crystal  symmetry  case  method  remark  result  observed
magnesium zirconium nitride (MgZrN2)  R-3m  -  r2SCAN  -  mass per unit volume 5.21 g/cm3; energy of cohesion 5.84 eV atom⁻¹  -
cubic perovskite strontium chromite  Pm-3m  -  PBEsol  -  net magnetic moment μ 0.0 μB per atom  -
sodium bismuth vanadium oxide (NaBi2VO6)  P21  -  r2SCAN  -  cell volume per atom 15 Å³ per atom  -
MnWO3F3  P1  -  r2SCAN+U  -  modulus of rigidity (G) 42.5 GPa; Young's modulus 90 GPa  -
LiCrVF6  P42nm  -  r2SCAN  -  net magnetic moment μ 0.7 μB per atom  -
Sc2FeRh5B2  P4/mbm  -  r2SCAN, from the Fermi surface  -  average unscreened plasma frequency 2.55 eV  -
lithium strontium palladium hydride (LiSrPdH3)  P63/mmc  -  r2SCAN  -  net magnetic moment μ 0.0 μB per atom  -
Li2C2O4 (lithium oxalate)  P-1  gap: HSE06, wavelength: 589, thickness: 500  r2SCAN with independent particles and HSE06's gap, where absorption reaches 1 per μm  by direct transitions alone, 0.36 eV above the indirect gap  E(α = 1 μm⁻¹) 5.48 eV  -
Sc-Mn-Ga compound ScMnGa  P4/nmm  -  r2SCAN  -  net magnetic moment μ 0.0 μB per atom  -
thorium titanium oxide (ThTiO4)  I41/a  -  DD-RSH-CAM with spin-orbit coupling  -  calculated difference between the lowest direct and fundamental band gaps (E_dir − Eg) in DD-RSH-CAM 0.12 eV  -
elpasolite K2LiScF6  Fm-3m  -  HSE06  -  ΔHf -3.5 eV atom⁻¹  -
BaFe2O4 (barium monoferrite)  I-4  -  r2SCAN+U  -  calculated Eg^dir 3.34 eV  -
BeB4O4N2  C222  -  r2SCAN  -  cell volume per atom 6 Å³ per atom  -
CsNaSiF6  F-43m  -  r2SCAN+rVV10  -  cell volume per atom 16 Å³ per atom  -
KTl2O2F3  R-3m  -  r2SCAN+rVV10  -  cell volume per atom 18 Å³ per atom  -
rhombohedral bismuth  -  -  r2SCAN+rVV10  -  cell volume per atom 36 Å³ per atom  volume = 35.39 Å³/atom (diffraction)
Ag6Al2Ge2O9  P1  -  r2SCAN  -  ΔHf -1.5 eV atom⁻¹  -
cesium osmium oxide (CsOsO4)  I41/a  -  r2SCAN  -  cell volume per atom 22 Å³ per atom  -
Sm-Mg-Ag-In compound Sm3Mg3Ag2In  P-62m  -  PBE  -  mass per unit volume 6.22 g/cm3; density of states at the Fermi level 0.73 per eV per atom  -
Sc2Co3Sb2  R3m  -  PBE  -  net magnetic moment μ 0.1 μB per atom  -
Ca3(SO4)2(TeO3)  P1  -  r2SCAN  -  cell volume per atom 14 Å³ per atom  -
iron nickel boride (FeNiB)  P4/mbm  -  r2SCAN  -  bulk modulus B0 238 GPa  -
CsSiON  Pca21  -  r2SCAN  -  mass per unit volume 4.52 g/cm3; formation energy with respect to competing phases -7 meV atom⁻¹; energy of cohesion 5.02 eV atom⁻¹  -
ordered Hg0.75Cd0.25Te  P-43m  -  r2SCAN  -  mass per unit volume 7.17 g/cm3; formation energy with respect to competing phases 3 meV atom⁻¹; energy of cohesion 1.73 eV atom⁻¹; density of states at the Fermi level 0.002 per eV per atom  -
sodium silver telluride (NaAgTe)  P4/nmm  -  PBEsol  -  fraction of the positive contribution to thermal expansion canceled by modes with negative Grüneisen parameters at 300 K (PBEsol) 0.0 %  -
cesium thallium fluoride (CsTl3F4)  P63mc  -  r2SCAN, harmonic  -  lowest zone-center optical phonon frequency from r2SCAN (imaginary modes shown as negative) 10 cm⁻¹; ω_max(Γ) (r2SCAN, no LO-TO splitting) 287 cm⁻¹; lowest r2SCAN vibrational frequency among modes that double the unit cell (negative for an imaginary mode) 1 cm⁻¹; highest lattice vibrational frequency from the r2SCAN meta-GGA 334 cm⁻¹  -
lutetium copper antimonide (Lu3Cu3Sb4)  I-43d  -  HSE06  -  calculated Eg^dir 0.82 eV  -
Ca4SbPO  P4/nmm  -  r2SCAN+rVV10  -  mass per unit volume 3.21 g/cm3; formation energy with respect to competing phases 71 meV atom⁻¹; energy of cohesion 4.41 eV atom⁻¹  -
rubidium cobalt oxide (Rb5Co3O8)  Cc  -  r2SCAN+U  -  ΔHf -1.3 eV atom⁻¹  -
thallium strontium tantalum oxide (Tl2SrTa2O7)  C2/m  -  r2SCAN+rVV10  -  mass per unit volume 9.06 g/cm3; formation energy with respect to competing phases -16 meV atom⁻¹; energy of cohesion 6.31 eV atom⁻¹  -
barium palladium lead arsenide (BaPd2PbAs)  I4/mmm  -  r2SCAN  -  cell volume per atom 23 Å³ per atom  -
LiAlO2  C2/m  -  r2SCAN  -  cell volume per atom 8 Å³ per atom  LiAlO2 (P41212): volume = 10.52 Å³/atom (diffraction)